DFT results

At the DFT-PBEsol level, ordered CdS0.5Se0.5 (No. 115) shows a lattice constant a of 4.215 Å, a lattice constant c of 5.960 Å, a density of 5.267 g/cm³, a mean distance to the nearest neighbour of 2.561 Å, a shortest distance from S to its first shell of neighbours of 2.540 Å and a longest distance from S to its first shell of neighbours of 2.540 Å. At the rev-vdW-DF2 level, magnesium fluosilicate (MgSiF6) (No. 123) shows a formation energy of -3.11 eV per atom. According to r2SCAN+rVV10, FePdNi2 (R3m) has a density of states within about 0.2 eV of the Fermi level of 0.956 states/eV per atom, a mean Fermi velocity of 3.323 10⁵ m/s, a spin polarisation near the Fermi level of -70.42 % and a largest spin moment on one atom of 3.045 μB. According to PBEsol+U, ordered BaZr0.5Ti0.5O3 (No. 225) (remark: doubtful: it includes the strain energy of another functional's geometry) has an energy relative to the P4/mmm structure of -10.99 meV/atom. Experiment gives GaN (F-43m) a highest zone-centre phonon of 552 cm⁻¹. According to PET-MAD-S 1.6 (machine-learned potential), zinc-blende GaN (F-43m) (remark: without LO-TO splitting) has a highest zone-center phonon frequency of 550 cm⁻¹. When unstrained Sr2RuO4 (I4/mmm) is measured, the volume is 13.60 Å³/atom (diffraction). According to DFT-PBEsol, layered perovskite SRO214 (ε_biax = -3% in the (001) plane) has a volume of 12.7 Å³ per atom. At the DFT-r2SCAN level, B2NSb (No. 187) shows a calculated band gap of 0.00 eV. According to DFT-PBEsol, the tungsten titanium carbide WTi3C4 (No. 166) has a density of states within about 0.2 eV of the Fermi level of 0.271 states/eV per atom. In experiments on C (phase not stated), the band gap is 5.33 eV (insulating carbon (diamond)). According to HSE06@PBE, hexagonal diamond (carbon) has a calculated band gap of 4.41 eV. At the LAK level, Ge2OF5 (No. 12) shows a mean electron effective mass of 0.56 electron masses. As measured, unstrained PaIr3 (Pm-3m) has a volume of 16.57 Å³/atom (diffraction). At the DFT-PBEsol level, PaIr3 (Pm-3m) (-2.4% biaxial strain in the (001) plane) shows a volume of 16.0 Å³ per atom. At the DFT-PBE level, the vanadium tungsten oxide VWO5 (No. 107) (external pressure of 6 GPa) shows a calculated band gap of 0.00 eV.